First-principles data

FeIrMnAl in F-43m; HSE06 (remark: doubtful); mean atomic volume: 14 Å^3/atom
monoclinic Hf2PtS2Se4 in #8; r²SCAN+D3(BJ); mean atomic volume: 23 Å^3/atom
Ca2Ag in P-62m; r2SCAN; mean atomic volume: 31 Å^3/atom
orthorhombic CaRhZn in #62; r2SCAN; mean atomic volume: 19 Å^3/atom
monoclinic Cs2PtTe2 in #12; TM; mean atomic volume: 37 Å^3/atom
trigonal NaLi2LaP2 in #164; LDA+SOC; mean atomic volume: 18 Å^3/atom
monoclinic Y2Rh2Zn in #15; MACE-MPA-0 (machine-learned potential); mean atomic volume: 20 Å^3/atom
rhombohedral copper indium telluride in #160; PBEsol; mean atomic volume: 29 Å^3/atom [measured: CuInTe2 (I-42d): volume 29.33 Å³/atom (diffraction)]
orthorhombic HfGaAl2 in #69; r2SCAN; mean atomic volume: 17 Å^3/atom
Mg2Hg2SeTe3 in Cm; PBEsol; mean atomic volume: 32 Å^3/atom
tetragonal NiPt in #141; MEAM (force field); mean atomic volume: 13 Å^3/atom
orthorhombic KNaO in #65; r2SCAN; mean atomic volume: 21 Å^3/atom
cubic Sc3AlN4 in #215; LDA; mean atomic volume: 13 Å^3/atom
monoclinic AgScO2 in #12; PBEsol+D3(BJ); mean atomic volume: 13 Å^3/atom
monoclinic Sc4Se4TeS in #12; rev-vdW-DF2; mean atomic volume: 24 Å^3/atom
tetragonal TiCu8 in #139; PET-OMat-S (machine-learned potential); mean atomic volume: 12 Å^3/atom
Y3GaCu4O8 in C2/m; SevenNet-l3i5 (machine-learned potential); mean atomic volume: 15 Å^3/atom
monoclinic Co2Pt6Cu5Ni3 in #5; EAM (force field); mean atomic volume: 12 Å^3/atom
tetragonal Au4Ag5 in #139; EAM (force field); mean atomic volume: 17 Å^3/atom
orthorhombic CaLa3Pt2 in #26; PET-OMat-S (machine-learned potential); mean atomic volume: 29 Å^3/atom
tetragonal TiV5Mo2 in #139; PBEsol; mean atomic volume: 14 Å^3/atom
tetragonal Pd6AgBi in #123; SOGGA; mean atomic volume: 16 Å^3/atom
PtNi3Si4 in P21/m; PBEsol; mean atomic volume: 13 Å^3/atom
orthorhombic HfZrAg2 in #35; MS-PBEl; mean atomic volume: 20 Å^3/atom
orthorhombic MgPdGa in #62; r2SCAN; mean atomic volume: 16 Å^3/atom
AuAlS2 in R-3m; PET-OMat-S+D3(BJ) (machine-learned potential); mean atomic volume: 19 Å^3/atom
tetragonal CaMgLaAg in #99; PET-MAD-S 1.6 (machine-learned potential); mean atomic volume: 29 Å^3/atom
orthorhombic ZnIn2GeN4 in #42; PBEsol; mean atomic volume: 13 Å^3/atom
tetragonal HgMoNi2 in #123; SG4; mean atomic volume: 14 Å^3/atom
AgCu2Al in Pmmn; r²SCAN+SOC; mean atomic volume: 14 Å^3/atom
trigonal BiGaTeO6 in #149; r2SCAN; mean atomic volume: 13 Å^3/atom
SbAs3N4O4 in P1; PBEsol; mean atomic volume: 16 Å^3/atom